monoclinic Ta$_{5}$Ni$_{2}$Ge$_{3}$ in C2/m was studied in r2SCAN meta-GGA, where its V/N equals 15.5 Å³ per atom.

Within r2SCAN+rVV10, hexagonal HfBr$_{3}$ in P6$_{3}$/mcm is found to have a V/N of 29.8 Å³ per atom.

RbVMoCl6 in P3m1 was studied in r2SCAN+U, where its V/N equals 30.0 Å³ per atom.

Within r2SCAN meta-GGA, tetragonal LiRhIrAs in P4/nmm is found to have a V/N of 12.8 Å³ per atom.

orthorhombic K$_{2}$Fe$_{3}$CuAs$_{4}$ in Ibam was studied in r2SCAN+rVV10, where its V/N equals 20.9 Å³ per atom.

Within r2SCAN meta-GGA, orthorhombic CeGdPt in Pnma is found to have a V/N of 26.5 Å³ per atom.

γ-In$_{2}$Se$_{3}$ in P6$_{1}$ was studied in r2SCAN+rVV10, where its V/N equals 28.9 Å³ per atom. Experiment gives In2Se3 (P61) a volume of 28.22 Å³/atom (diffraction).

Within HSE06 hybrid DFT, Li7O2N in R3m is found to have a V/N of 8.3 Å³ per atom.

Within r2SCANh, tetragonal LiCd$_{2}$GaS$_{4}$ in I$\bar{4}$ is found to have a V/N of 22.4 Å³ per atom.

Within r2SCAN meta-GGA, hexagonal CaZnGa in P$\bar{6}$m2 is found to have a V/N of 21.1 Å³ per atom.

rutile ZnF$_{2}$ was studied in r2SCAN meta-GGA, where its V/N equals 11.5 Å³ per atom. Experimentally, it has a volume of 11.56 Å³/atom (293 K, diffraction).

Within r2SCAN meta-GGA, tetragonal La$_{2}$Co$_{2}$O$_{3}$S$_{2}$ in I4/mmm is found to have a V/N of 15.9 Å³ per atom.

hexagonal CsK in P$\bar{6}$m2 was studied in GGA-PBE, where its V/N equals 94.2 Å³ per atom.

Within r2SCAN meta-GGA, Rb2MgSi4 in F-43m is found to have a V/N of 29.5 Å³ per atom.

ScFe2Rh5 in P4/mmm was studied in GGA-PBE, where its V/N equals 14.2 Å³ per atom.

monoclinic ScWO$_{4}$ in C2/m was studied in r2SCANh, where its V/N equals 11.4 Å³ per atom.

Within r2SCAN meta-GGA, orthorhombic MoRuP in Pnma (spin-restricted) is found to have a V/N of 13.4 Å³ per atom.

orthorhombic LiCrO$_{2}$ in Cmc2$_{1}$ was studied in r2SCAN+U, where its V/N equals 8.9 Å³ per atom. Measurements on LiCrO2 (R-3m) find a volume of 8.76 Å³/atom (diffraction).

Within GGA-PBE, EuCo2Ni2B4 in P-4 is found to have a V/N of 10.6 Å³ per atom.

Within GGA-PBE, orthorhombic NiMnCl$_{4}$ in Imma is found to have a V/N of 22.6 Å³ per atom.

Within GGA-PBE, rhombohedral Ga$_{3}$O$_{3}$(PO$_{4}$) in R3m is found to have a V/N of 11.5 Å³ per atom. When it is measured, the volume is 11.06 Å³/atom (293 K, diffraction).

Within r2SCAN meta-GGA, orthorhombic Sr$_{4}$Ir$_{5}$Sn$_{3}$ in Amm2 (spin-restricted) is found to have a V/N of 22.1 Å³ per atom.

Within r2SCANh, orthorhombic CsKMnFe$_{4}$O$_{9}$ in Cmcm is found to have a V/N of 13.3 Å³ per atom.

trigonal CsClO$_{4}$ in P$\bar{3}$m1 was studied in r2SCAN meta-GGA, where its V/N equals 19.7 Å³ per atom. When CsClO4 (F-43m) is measured, the volume is 21.01 Å³/atom (diffraction).